Q: What does r2SCAN give for orthorhombic N2SnZn in Pna21?
A: The atomic volume is 13.5 Å^3/atom.

Task: estimate the r2SCAN+rVV10 result for a (110) slab of tetragonal Ca3Se5Sn2 in I4/mmm.
Answer: surface energy 0.45 J m⁻²

Task: estimate the r2SCAN result for ScGaN2 in P3m1.
Answer: calculated density 5.06 g/cc and cohesive energy 5.34 eV atom⁻¹

Q: What does r2SCAN give for α-PbO2-type GeO2 in Pbcn?
A: The incompressibility is 263 GPa.
Experimentally, it has a bulk modulus of 256 GPa (powder, diamond-anvil X-ray diffraction).